Computed values

Ba4Mn3Hf(PO4)8 (space group C2/m) | r2SCAN+U | shear modulus G: 47 GPa | Young's modulus: 116 GPa
Cu$_3$O$_4$ (space group P$\bar{1}$, triclinic) | r2SCAN+U+rVV10 | largest atomic magnetic moment: 0.65 Bohr magnetons | magnetic polarization J: 0.00 T | energy by which FM order is favored over the best competing order: -49.3 meV per magnetic atom
Sn$_2$CuAs$_3$ (space group Cc, monoclinic) | r2SCAN+rVV10 | heat of formation: -0.09 eV per atom
Cr$_3$MnO$_6$ (space group P2$_1$, monoclinic) | r²SCAN | largest atomic magnetic moment: 3.20 Bohr magnetons | magnetic polarization J: 0.00 T | energy by which FM order is favored over the best competing order: -59 meV per magnetic atom
SbSeBr (space group Pnma), (100) surface | r2SCAN+D4 | surface energy σ: 0.19 J/m^2
CrN$_2$ (space group P6$_3$/mmc, hexagonal), (20$\bar{2}$3) surface, spin polarisation off | r²SCAN (remark: may be polar) | surface energy σ: 2.77 J/m^2
Ti$_3$ZnN$_2$ (space group P6$_3$/mmc, hexagonal), (10$\bar{1}$2) surface | r²SCAN | surface energy σ: 1.98 J/m^2
Ru$_4$WSc$_2$Lu (space group R$\bar{3}$m, rhombohedral), (01$\bar{1}$2) surface | r²SCAN | surface energy σ: 2.35 J/m^2
CdHgS$_2$ (space group P3m1, trigonal) | r2SCAN+rVV10 | shear modulus G: 14 GPa | Young's modulus: 40 GPa
Se$_2$S (space group C2, monoclinic) | r2SCAN+rVV10 | atomic volume: 26.1 A^3/atom
Ag8CdAl6TcF32 (space group P-1) | r²SCAN | heat of formation: -2.71 eV per atom
CuKP$_2$S$_6$ (space group I4/mcm, tetragonal), spin polarisation off | r²SCAN | atomic volume: 28.2 A^3/atom
SnPb$_2$O$_4$ (space group P4$_2$/mbc, tetragonal) | r²SCAN | ρ: 8.06 g/cm³ | energy relative to competing phases: -24 meV per atom | cohesive energy per atom: 4.43 eV per atom
ZnAu$_2$Co$_2$Ti$_4$ (space group I4/mmm, tetragonal) | r²SCAN | ρ: 9.37 g/cm³ | energy relative to competing phases: 69 meV per atom | cohesive energy per atom: 4.41 eV per atom | density of states at the Fermi level: 0.38 per eV per atom
Fe5O8 (space group C2/m) | r2SCAN+U | shear modulus G: 61 GPa | Young's modulus: 162 GPa
Ir$_3$O$_7$ (space group P4$_2$/mnm, tetragonal) | r²SCAN | heat of formation: -0.81 eV per atom
Y2W5O2 (space group I4/mmm) | r2SCAN+rVV10 | atomic volume: 15.0 A^3/atom
PbGeO$_3$ (space group R$\bar{3}$, rhombohedral) | r²SCAN | compression modulus: 34 GPa [lab value: PbGeO3 (Pm-3m): bulk modulus = 196 GPa (powder, Birch-Murnaghan fit to diamond-anvil-cell P-V data)]
BeTm$_2$O$_4$ (space group Pnma, orthorhombic), interstitial H atom | the study of a defect (r2SCAN, against HSE06's band edges) | formation energy of the defect with the Fermi level at mid-gap, under growth conditions that favour it: 0.81 eV
Mg7HfSn7GeF48 (space group R3) | r²SCAN | heat of formation: -3.18 eV per atom
W$_2$MgCaO$_8$ (space group P$\bar{4}$n2, tetragonal) | an estimate of Ce³⁺'s light (r2SCAN+U ΔSCF and a learned potential's force constants) | estimated ΔE$_{Stokes}$(Ce³⁺): 0.51 eV | estimated bandwidth of each component of the Ce³⁺ emission doublet at 300 K: 300 meV
HfY$_8$N$_{11}$ (space group P4mm, tetragonal) | r²SCAN | heat of formation: -1.68 eV per atom
Al$_6$Co$_8$Sr$_2$NaGe$_2$ (space group P4/mmm, tetragonal) | r²SCAN | magnetic moment per atom: 0.00 μB per atom
Co$_8$Mn$_3$BaGe$_3$As$_2$ (space group P$\bar{4}$m2, tetragonal) | r²SCAN (remark: the magnetic order is undecided) | largest atomic magnetic moment: 3.47 Bohr magnetons | magnetic polarization J: 1.05 T | magnitude of the spin polarization at the Fermi level: 5 % | energy by which FM order is favored over the best competing order: 1 meV per magnetic atom